* Pb2ScLiO6 in R3: DFT-PBEsol heat of formation -1.76 eV/atom
* IrCu5 in R32: r2SCAN+rVV10 heat of formation 0.08 eV/atom
* Cs2MnF2Cl4 in I4/mmm: DD-RSH-CAM calculated bandgap 2.93 eV
* SnAg4 in C2/m, +3.6% (100) biaxial strain: DFT-PBEsol V/N 18.1 Å³ per atom
* In7Te in Fm-3m, +1.6% [111] uniaxial strain: PET-OMat-S (machine-learned potential) total energy per atom referenced to zero strain 0.674 meV atom⁻¹, uniaxial stress σ (positive in tension) 0.476 GPa
* IrNbSi in Pnma: rev-vdW-DF2 calculated bandgap 0.00 eV
* ZnMgNa2F6 in R3: DFT-r2SCAN density ρ 3.507 g/cc, mean nearest-neighbor separation 2.035 Å, cell length a 5.349 Å, cell length c 28.61 Å, mean Zn-site bond distance (CN = 6) 2.058 Å
* Zn5CoZr in P4/mmm: DFT-HSE06 density of electronic states g(E) within roughly 0.2 eV on either side of the Fermi level 0.301 states/eV per atom
* SnEu2SeTe2 in Immm: DFT-r2SCAN maximum local spin moment 6.541 μ_B
* C11H7N in P21: rVV10 V/N 9.8 Å³ per atom; vs expt.: volume = 10.20 Å³/atom (100 K, diffraction)
* ZnGeSe in P3m1: DFT (LDA) density of electronic states g(E) within roughly 0.2 eV on either side of the Fermi level 0.319 states/eV per atom, average Fermi velocity 8.499 10⁵ m/s
* CdMg2I6 in C2/m, 8 GPa: DFT (LDA) hole conductivity effective mass (directional harmonic mean) 0.658 mₑ
* TaWMo2Si2Ge6 in Imm2: DFT-PBEsol calculated bandgap 0.00 eV
* TlLi2AsS4 in I-42m, +1.5% (100) biaxial strain, out-of-plane dimension fixed: DFT-HSE06 optical absorption threshold at 10 per micron 3.764 eV, reflectance R at λ = 589 nm 16.68 %, n at 589 nm 2.381, imaginary part of the refractive index at 589 nm 0.000, n at 193 nm 2.300, imaginary part of the refractive index at 193 nm 1.230
* AuNi4Tb in F-43m: DFT-PBEsol cell length a 6.850 Å, density ρ 12.21 g/cc, mean nearest-neighbor separation 2.553 Å; vs expt.: a = 7.094 Å (MgSnCu4 type, X-ray diffraction)
* SnZnCdO4 in Pmma, -3% [001] uniaxial strain: DFT-r2SCAN cell length a 6.262 Å, b 3.292 Å, cell length c 8.698 Å, density ρ 6.677 g/cc, mean nearest-neighbor separation 2.029 Å, shortest Sn–X distance (X in the first shell) 1.969 Å
* Zn2PtMn in P4/mmm, 2.5 GPa: DFT-r2SCAN density of electronic states g(E) within roughly 0.2 eV on either side of the Fermi level 0.423 states/eV per atom, average Fermi velocity 6.358 10⁵ m/s, spin polarisation in the vicinity of the Fermi level -44.41 %, maximum local spin moment 3.937 μ_B
* Na2O in P63mc: DFT-PBEsol V/N 14.4 Å³ per atom; vs expt.: Na2O (Fm-3m): volume = 14.25 Å³/atom (diffraction)
* AlNi4Y2Si3 in P-4m2: DFT-r2SCAN cell length a 3.948 Å, cell length c 9.599 Å, density ρ 5.813 g/cc, mean nearest-neighbor separation 2.453 Å, shortest Ni–X distance (X in the first shell) 2.285 Å, longest Ni–X distance (X = first-shell neighbor) 2.364 Å
* Cu7Co5 in Cmmm: BEEF-vdW (remark: doubtful: it includes the strain energy of another functional's geometry) heat of formation 0.16 eV/atom
* HfZr5N6 in P-62m: DFT-r2SCAN K_0 220 GPa
* Ta3ZrC4 in C2/m, +1.6% [100] uniaxial strain: PET-OMAD-S (machine-learned potential) V/N 11.4 Å³ per atom
* Pt3Ir4Fe2 in C2/m: DFT-HSE06 (remark: not the ground state) calculated bandgap 0.00 eV
* CuSrSF in P4/nmm, -3.6% [001] uniaxial strain: PBEsol+D3(BJ) median optical transition energy E_med 5.831 eV, total energy per atom referenced to zero strain 4.917 meV atom⁻¹, uniaxial stress σ (positive in tension) -2.558 GPa